First-principles data

formula	space group	system	functional	computed E_g^dir [eV]	lab value
tetragonal BiOCl	P4/nmm	sheet, 1 layer	PBE0@PBE	5.437	bulk BiOCl (P4/nmm): smallest direct gap 3.5 eV (298 K, optical absorption)
Ag2Se	Pnma	(010) surface, 7.2 Å film	HISS+SOC	1.467	bulk Ag2Se (P212121): band gap 0.15 eV
InAlPSb	Cc	(010) surface, 12.7 Å film	HSE06	1.897	-
Rb4OBr2	I4/mmm	(100) surface, 5.4 Å film	HSE03	1.674	-